Computed values

crystal  symmetry  case  method  remark  result  lab value
Al4NiRhRu2  Pmm2  under uniaxial strain of -2% in the [100] direction  DFT (r2SCAN)  doubtful: the average over energy may be far from the value at the Fermi level itself, and can even change the other way  density of states within about 0.2 eV of the Fermi energy 0.208 states/eV per atom  -
potassium auride (KAu)  P-6m2  -  hybrid DFT (HSE06)  -  calculated band gap Eg 1.8 eV  -
TiNb5CN5  P3m1  -  DFT (r2SCAN)  -  formation energy per atom -1.2 eV per atom  -
Cs2AuH5  I4mm  -  PBEsol+SOC  -  calculated band gap Eg 1.4 eV  -
Ga2InSb2As  Imm2  -  PBE0+SOC  -  calculated smallest valence-to-conduction band gap at the same k-point 0.975 eV  -
Zn2TiSi  P4/mmm  -  DFT (PBEsol)  without LO-TO splitting  ω_max(Γ) 340 cm⁻¹  -
Na3KCsH5  Cm  -  DFT (r2SCAN)  -  volume per atom 20 A^3/atom  -
beta-tellurium(VI) oxide  -  -  DFT (PBEsol)  -  volume per atom 12 A^3/atom  volume 11.27 Å³/atom (diffraction)
PbCd3Se2Te2  Cm  -  HISS  -  harmonic average of the effective mass of holes over crystal directions 0.579 m_e  -
strontium monoselenide (SrSe)  R3m  -  hybrid DFT (HSE06)  -  volume per atom 31 A^3/atom  SrSe (Fm-3m): volume 30.23 Å³/atom (diffraction)
Ir2LaGeSi  I4mm  -  hybrid DFT (HSE06)  -  density of states within about 0.2 eV of the Fermi energy 0.246 states/eV per atom  -
Ruddlesden–Popper Sr3Ti2O7  I4/mmm  +0.8% biaxial strain in the (001) plane  DFT (PBEsol)  without LO-TO splitting  ω_max(Γ) 691 cm⁻¹  -